compound & symmetry & functional & volume [Å³ per atom] & experiment \\
\hline
Cu3Ni2Y2 & C2/m & SevenNet-l3i5 (machine-learned potential) & 16.4 & - \\
SnGe5 & Cmc21 & r²SCAN & 24.7 & - \\
matlockite-type BaFI & P4/nmm & PBEsol+D3 & 27.5 & volume 28.74 Å³/atom (diffraction) \\
Ni5Pt3 & P4/mmm & MACE-MPA-0 (machine-learned potential) & 12.8 & - \\
γ-Sn3N4 & - & GGA-PBEsol & 13.2 & - \\
MoTa2HfC3 & Cm & HSE & 12.2 & - \\
In2BiSb & P4mm & MACE-MPA-0 (machine-learned potential) & 31.4 & - \\
YScTa2Ir4Sb4 & Pm & r²SCAN & 20.9 & - \\
RuRhNi3 & Cm & GGA-PBEsol & 11.6 & - \\
Al2Ni & I4/mmm & r²SCAN & 14.9 & - \\
Bi4S2TeSeCl4 & Cm & PET-OMAD-S+D3(BJ) (machine-learned potential) & 27.4 & - \\
Pd8GdLa3Cd4 & R-3m & GGA-PBEsol & 20.9 & - \\